[r2SCAN+rVV10] Pb₅SnS₅Te (P3m1, trigonal), biaxially strained by -3% in the (112̄0) plane, cell otherwise fixed: calculated energy gap = 0.0 eV
[HSE06 hybrid DFT] VPdGa₂ (P4/mmm, tetragonal), at the lattice parameters of VNiGa₂: calculated energy gap = 0.0 eV
[GW (G₀W₀@r2SCAN)] alpha-calcium difluoride, -0.75% [111] uniaxial strain: calculated energy gap = 10.8 eV; vs measured: unstrained CaF2 (Fm-3m): band gap 12.1 eV
[rSCAN] B1 zirconium mononitride, [001]–[110] shear strain: +6.75%: calculated energy gap = 0.0 eV; vs measured: unstrained ZrN (NaCl type, Fm-3m): band gap 0 eV (a metal, no gap)
[r2SCAN+rVV10] Ge₂C (I4̄m2, tetragonal): calculated energy gap = 0.0 eV
[HSE06 hybrid DFT] GaN (P42/mnm), at 12 GPa: calculated energy gap = 3.6 eV; vs measured: GaN (2H, P63mc) at ambient pressure: band gap 3.4 eV
[HSE12+SOC] In2GaP2As (Cm): calculated energy gap = 1.4 eV
[r2SCAN meta-GGA] ZnSiGeO₅ (C2/c, monoclinic): calculated energy gap = 3.2 eV
[DSH] rhombohedral Al4C3 (R-3m), -1.5% uniaxial strain along [1-100]: calculated energy gap = 2.2 eV; vs measured: unstrained Al4C3 (R-3m): band gap 2.3 eV (single crystal, optical absorption)
[DFT-LDA] Al₄La (I4/mmm, tetragonal): calculated energy gap = 0.0 eV
[DFT-LDA] Pd₄Si₃Ge (Pm, monoclinic): calculated energy gap = 0.0 eV
[r2SCAN+D3(BJ)] Hf₂Cl₄I₃Br (P1, triclinic): calculated energy gap = 2.8 eV